Task: estimate the HSEsol result for Al₂PtIrMg₄ (P6̄m2) (ε_biax = +2% in the (0001) plane).
Answer: computed band gap 0.00 eV

Q: What does TPSS give for ZrS₃ (Cmcm) (external pressure of 3 GPa)?
A: The computed band gap is 0.87 eV.
Experimentally, ZrS3 (monoclinic, P21/m) at ambient pressure has an optical gap of 2.17 eV (single crystal, optical transmission).

Q: What does DFT-r2SCAN give for Al₂GaAs₃ (P3m1) (ε_biax = +3.6% in the (0001) plane)?
A: The computed band gap is 0.95 eV.

Q: What does OFR2 give for monoclinic Cu₂SiS₃?
A: The computed band gap is 1.29 eV.
In the lab, Cu2SiS3 (Cc) shows a band gap of 2.56 eV (powder).